Calculated properties

LaYS3 in Cmcm
functional: DFT-HSE06
calculated band gap: 1.6 eV
measured: LaYS3 (P21/m): band gap 2.0 eV (at an unstated temperature)

Be2H5K in P321
functional: DFT-r2SCAN
calculated band gap: 5.5 eV

BaCaH5Ir in C2/m
functional: DFT-HSE06
calculated band gap: 1.0 eV

LuCuTe2 in R3m
functional: DFT-HSE06
calculated band gap: 1.0 eV

tetragonal MgO3Si garnet
functional: DFT-r2SCAN
calculated band gap: 5.9 eV
measured: MgO3Si (enstatite, Pbca): band gap 8.8 eV (300 K, normal-incidence specular reflectance)

Ag2Ba2Cd6Pt9 in R-3m
functional: DFT-HSE06
calculated band gap: 0.0 eV

Fr2CuIr(CN)6 in Fm-3m
functional: DFT-HSE06
calculated band gap: 3.3 eV

LiNa9O6Rb2 in P-4m2
functional: DFT-HSE06
calculated band gap: 3.4 eV

Li2SrGeO4 in Pc
functional: DFT-HSE06
calculated band gap: 5.3 eV

SrCuScSe3 in Cmcm
functional: HSEsol
calculated band gap: 1.4 eV

BaHfN2 in P4/nmm
functional: DFT-HSE06
calculated band gap: 2.2 eV
measured: band gap 2.17 eV (polycrystal, optical absorption edge)

La3SbSe3 in P4/nmm
functional: DFT-HSE06
calculated band gap: 0.0 eV

F6LuPbRb in P-6
functional: DFT-r2SCAN
calculated band gap: 5.3 eV

Na2O6TeTi in R-3
functional: r2SCANh
calculated band gap: 3.5 eV

Cl3HgK3 in Pm-3m
functional: DD-RSH-CAM with spin-orbit coupling
calculated band gap: 5.6 eV

Ni3In2Ga in P6/mmm
functional: DFT-r2SCAN
calculated band gap: 0.0 eV

In2KNaTe4 in I422
functional: DFT-HSE06
calculated band gap: 1.6 eV

H7NaRh2 in I4/mmm
functional: DFT-r2SCAN
calculated band gap: 0.0 eV

BrCl2P in Pnma
functional: r2SCAN+D4
calculated band gap: 3.8 eV

CrNbO6V in Pc
functional: r2SCAN+U
calculated band gap: 1.1 eV

Li5PSe in P4/mmm
functional: DFT-r2SCAN
calculated band gap: 1.7 eV

BrH phase III in Cmc21
functional: optB86b-vdW
calculated band gap: 4.5 eV

NaSTl in R-3m
functional: r2SCAN+rVV10
calculated band gap: 2.1 eV

Cs2Sb2Zr in Ibam
functional: DFT-HSE06
calculated band gap: 0.8 eV